| Crystal | Symmetry | System | Functional | Remark | Bulk modulus K [GPa] | experiment |
|---|---|---|---|---|---|---|
| ordered Cs1.5Na1.5As | R-3m | - | SevenNet-l3i5 (machine-learned potential) | - | 12 | - |
| CsGaGeSeS3 | P1 | - | GGA-PBEsol | - | 25 | - |
| PdBaAs | P-6m2 | cell parameters taken from LiBaAs | DFT-LDA | - | 60 | - |
| ordered In0.6Al0.4P0.6Sb0.4 | R3m | - | GGA-PBEsol | - | 59 | - |
| Y2PbSnO6 | R-3 | - | GGA-PBEsol | - | 113 | - |
| PbH2CdO2Cl2 | P3m1 | - | GGA-PBEsol | - | 44 | - |
| Pb6HfO8 | Fm-3m | - | SevenNet-0 (machine-learned potential) | - | 80 | - |
| Zn2SiO4 | I-42m | - | GGA-PBEsol | - | 108 | - |
| LaTi2Al4 | I4/mmm | - | GGA-PBEsol | - | 88 | - |
| Ge2ZnS2Te | P3m1 | - | r2SCAN meta-GGA | doubtful: it relaxed to a cell whose proportions differ from the given one's by over 8% | 20 | - |
| MnSi | Pm-3m | - | r2SCAN meta-GGA | - | 257 | MnSi (P213): bulk modulus 167 GPa (X-ray diffraction in a diamond anvil cell) |
| BaSrTe2O8 | R-3 | - | GGA-PBEsol | - | 40 | - |
| Ti4BN3 | Pm-3m | - | PET-MAD-S 1.6 (machine-learned potential) | - | 252 | - |
| In4Ga3P7 | R3m | - | GGA-PBEsol | - | 72 | - |
| InP | Cmc2_1 | - | r2SCAN meta-GGA | - | 68 | InP (cubic, F-43m): bulk modulus 71 GPa |
| Ba2Sc2P2C | I4/mmm | - | GGA-PBEsol | - | 49 | - |
| Co2Al2GaSi | Imma | - | MACE-MPA-0 (machine-learned potential) | - | 118 | - |
| Cs2NaScH6 | Fm-3m | - | DFT-LDA | - | 24 | - |
| Ga4BAs5 | I-4m2 | - | PET-OMat-S+D3(BJ) (machine-learned potential) | - | 76 | - |
| CaEu2Zn2Ga | I4mm | - | GGA-PBEsol | - | 41 | - |
| ordered K0.5Rb0.5CaAs0.5Sb0.5 | P4mm | - | GGA-PBEsol | - | 21 | - |
| SrNiCl6 | R-3m | - | PET-MAD-S 1.6 (machine-learned potential) | - | 20 | - |
| Ni4Mn3Cu | Fmm2 | - | PET-OMat-S (machine-learned potential) | - | 106 | - |
| VWP2 | P-3m1 | - | PET-OMat-S (machine-learned potential) | - | 189 | - |